Computed values

| Formula | Symmetry | Case | Method | Remark | Calculated VBM–CBM gap [eV] | measured |
|---|---|---|---|---|---|---|
| V₅S₂ | I4/mmm, No. 139 | - | HSE06+D3(BJ) | - | 0.00 | - |
| ε-Ti₂N | P4₂/mnm, No. 136 | (100) in-plane biaxial strain of +2.4% | DFT-r2SCAN | - | 0.00 | - |
| Bi₂Sb₄Se₉ | P1̄, No. 2 | - | GW (G0W0@r2SCAN) | - | 0.33 | - |
| MgGa₂O₄ | R3m, No. 160 | - | DD-RSH-CAM | - | 5.92 | - |
| KBrCl₆ | C2/m, No. 12 | shear strain of +4.5% between the [100] and [010] directions | TASK | - | 2.56 | - |
| LaMnSbO6 | P312 | -2% biaxial strain in the (0001) plane | PBEsol+SOC | - | 1.51 | - |
| CrSCl | Pmmn, No. 59 | (001) in-plane biaxial strain of +1% | r2SCAN+rVV10 | - | 0.89 | - |
| C₂H₈ClNOPb | P1̄, No. 2 | - | B3PW91 | - | 3.91 | - |
| Li₂Ni₃As | R3̄m, No. 166 | - | r2SCAN+rVV10 | - | 0.00 | - |
| A15 Ti₃Ir | Pm3̄n, No. 223 | uniaxial strain ε = +2% along [001] | DFT-r2SCAN | - | 0.00 | unstrained Ti3Ir (Pm-3n): band gap 0 eV (a metal, no gap) |
| SrPbGeSe₄ | Ama2, No. 40 | - | DFT-HSE06 | - | 2.24 | - |
| ordered Ga₀.₈Al₀.₂P | I4̄m2, No. 119 | - | DFT-HSE06 | - | 2.29 | - |
| C₂₄H₁₆S₂ | P2₁, No. 4 | under 1 GPa pressure | HSE06+D3(BJ) | doubtful: the cell isn't fully relaxed | 2.40 | - |
| BePb₃S₂Se₂ | R3m, No. 160 | - | PBE0 | - | 2.06 | - |
| PbSrTi₂O₆ | P4/mmm, No. 123 | under 4 GPa pressure | DFT-HSE06 | - | 3.22 | Pb0.5Sr0.5TiO3 (alloy): optical gap 3.55 eV (film) |
| MgCoNi₃O₈ | R3̄m, No. 166 | (112̄0) in-plane biaxial strain of +1.5% | DFT-HSE06 | - | 0.00 | - |
| FeIr₂Co | Pmmn, No. 59 | (001) in-plane biaxial strain of +2% | DFT-r2SCAN | - | 0.00 | - |
| Pb4SnSe2Te3 | R3m | at 1 GPa | DFT-HSE06 | - | 0.64 | - |
| ordered GeSe₀.₂₅Te₀.₇₅ | Cm, No. 8 | - | HSE12 | - | 0.93 | - |
| CrRu₃ | Pm3̄m, No. 221 | uniaxial strain ε = +0.8% along [001] | vdW-DF-cx | - | 0.00 | - |
| ordered GeSe₀.₅Te₀.₅ | - | two-dimensional crystal, ε_biax = -0.75% in plane | N12-SX | doubtful: it relaxed to a cell whose proportions differ from the given one's by over 8% | 1.12 | - |
| Sr₄RhAg₃ | R3̄m, No. 166 | - | vdW-DF-C09 | - | 0.00 | - |
| ZnPd2In | P4/mmm | - | DFT-PBEsol | - | 0.00 | - |
| Li₁₂As₂BiP | Imm2, No. 44 | uniaxial ε_[010] = -3.6%, ε_⊥ = 0 | DFT-HSE06 | - | 0.90 | - |